| Compound | Symmetry | System | observed | Theory | Remark | Result |
|---|---|---|---|---|---|---|
| Nb3Si2 | P4/mbm | iridium on the niobium site (Ir_Nb) (6-fold site), 1 out of 18 | - | r²SCAN+SOC | - | N(E) within ~0.4 eV of EF 0.514 states/eV per atom |
| Hf2Zr2S5Te3 | Pm | ultrathin sheet, 1-layer-thick film | - | rev-vdW-DF2 | - | N(E) within ~0.2 eV of EF 0.101 states/eV per atom |
| Ta8BiS15 | R3m | - | - | optB88-vdW | - | N(E) within ~0.4 eV of EF 0.489 states/eV per atom |
| Rh3PtAl4 | P4/mmm | neutral platinum on the aluminum site (Pt_Al) (next to 8 Rh), 32-atom host supercell | - | DFT-r2SCAN | - | average outward breathing displacement of the defect's nearest neighbours 0.080 angstrom; greatest distance moved by any host atom 0.111 angstrom |
| Mn2AsSb(11-20) | P-6m2 | film thickness 3.7 Å | - | HISS | - | computed band gap Eg 0.00 eV |
| Y2RuIn3(10-10) | P6_3/mmc | film thickness 10.0 Å | - | DFT-HSE06 | doubtful: it includes the strain energy of another functional's geometry | γ_surf 1.07 J m-2 |
| Ti2V3Mo2 | C2/m | - | - | PET-MAD-S 1.6 (machine-learned potential) | - | average volume per atom 15.0 A^3/atom |
| BaZnAlSi2(1 0 0) | I-4m2 | film thickness 6.7 Å | - | DFT-HSE06 | - | N(E) within ~0.2 eV of EF 0.428 states/eV per atom |
| Zr6In2N(1 1 1) | Fm-3m | film thickness 15.4 Å | - | DFT-r2SCAN | - | electron work function 4.12 eV |
| SrBi2O6 | P-31m | neutral bismuth-site vacancy (V_Bi), 27-atom host supercell | - | WC | - | total spin magnetic moment of the cell 3 μB; largest on-site spin moment 0.534 μB |
| V2Ru5Ir | Amm2 | neutral iridium-site vacancy (v_Ir), 32-atom cell, μi = μi(pure element) | - | OFR2 | doubtful: it includes the strain energy of another functional's geometry | defect formation enthalpy ΔHf 3.02 eV |
| WPt3 | Pmmn | neutral tungsten-site vacancy (V_W), 32-atom host supercell | - | DFT-r2SCAN | - | N(E) within ~0.4 eV of EF 0.630 states/eV per atom |
| Fe2Co3 | R-3m | (10-11) surface, 6.4 Å film | - | BEEF-vdW | not the ground state | net magnetic moment μ 2.08 μB/atom |
| copper metasilicate | Pmma | phosphorus on the silicon site (P_Si), 25% P doping | - | PBEsol+D3(BJ) | not the ground state | total spin magnetic moment of the cell 3 μB; largest on-site spin moment 0.526 μB |
| LiNbO3-type lithium tantalate | - | aluminum on the tantalum site (Al_Ta), 1 out of 8 | undoped LiTaO3 (R3c): band gap = 4.53 eV (powder, diffuse reflectance) | DFT-HSE06 | - | computed maximum gap around the Fermi energy 2.772 eV; computed occupied-unoccupied gap 1.623 eV; total spin magnetic moment of the cell 2 μB; largest on-site spin moment 0.531 μB |
| HfZrTi2N4 | R-3m | - | - | PET-OMat-S (machine-learned potential) | - | average volume per atom 10.8 A^3/atom |